DFT results

| Compound | Symmetry | Case | Theory | V/N [A^3/atom] | lab value |
|---|---|---|---|---|---|
| Mg-Ir-Ag compound Mg$_3$Ir$_2$Ag | P4/mmm | - | r2SCAN-L | 15.9 | - |
| Pt-Cu-Al compound Pt$_2$CuAl | Pmmm | - | MS-B86bl | 13.6 | - |
| AgNa$_3$Cl$_3$Br | Pm-3m | - | vdW-DF-cx | 23.1 | - |
| InSbS | P2$_1$/m | - | PET-OMat-S (machine-learned potential) | 29.5 | - |
| WMn$_2$Si (tungsten manganese silicide) | Fm-3m | - | DFT (PBEsol) | 11.8 | - |
| TaNbCo4Al6 | I4/mmm | +1% biaxial strain in the (100) plane | r2SCAN meta-GGA | 13.2 | - |
| HfZrS4 | P-3m1 | 2 + 2 superlattice | rev-vdW-DF2 | 22.2 | - |
| Ba-Zn compound Ba$_2$Zn | I4/mcm | - | HSE06 hybrid DFT | 45.4 | - |
| FeCo2Ga | Fm-3m | +0.8% biaxial strain in the (001) plane | PET-OMat-S (machine-learned potential) | 11.8 | unstrained FeCo2Ga (Fm-3m): volume = 11.80 Å³/atom (diffraction) |
| WFe3Si2 | P4/mmm | - | DFT (PBEsol) | 11.0 | - |
| BaPdO$_3$ (barium palladium oxide) | C2/m | - | MACE-MPA-0 (machine-learned potential) | 15.6 | - |
| Zr-Au-Zn compound Zr$_2$AuZn | P4/mmm | - | AM05 | 18.3 | - |